Simulation summary

Task: estimate the DFT-LDA result for BePbN₂ (I4̄2d, tetragonal).
Answer: volume 11 Å³ per atom

Q: What does rigid-ion Morse (force field) give for rutile TiO₂?
A: The volume is 10 Å³ per atom.
Experimentally, it has a volume of 10.41 Å³/atom (diffraction).

Task: estimate the GFN1-xTB (tight binding) result for Ti₅NbC₂ (Pm, monoclinic) (remark: doubtful).
Answer: volume 13 Å³ per atom

Task: estimate the r2SCAN+rVV10 result for CaAt₂ (P3̄m1, trigonal) (+3% biaxial strain parallel to (0001)).
Answer: volume 45 Å³ per atom